Simulation summary

When InPbSb2 (space group R-3m) is calculated with AM05 (remark: without LO-TO splitting), the highest phonon wavenumber at q = 0 (without LO–TO splitting) is 107 cm-1.
When hexagonal W2Se3Te (space group #187) is calculated with LDA (remark: doubtful), the CBM effective mass is 0.49 m_0.
We ran HSE on cubic Ga3AlSb4 (space group #215) (P = 4 GPa) and found that its calculated band-gap energy is 1.20 eV.
We ran vdW-DF-cx on ScAgO2 (space group P63/mmc) and found that its directionally averaged hole effective mass (harmonic mean) is 1.675 m_0.
We ran r²SCAN on LiRuF6 (space group R-3) and found that its enthalpy of formation is -2.34 eV atom⁻¹.
When tetragonal Sc3Ru2Cu (space group #123) is calculated with GGA-PBEsol, the bulk modulus B is 131 GPa.
When wurtzite BP (space group #186) (+1.6% strain applied along the [0001] axis) is calculated with HSE, the calculated lowest direct bandgap is 3.764 eV. When BP (F-43m) is measured, the smallest direct gap is 4.25 eV (film, photo- and electroreflectance).
We ran GGA-PBEsol on orthorhombic FrCs3Br4 (space group #65) and found that its Debye characteristic temperature from elastic data is 107.0 K.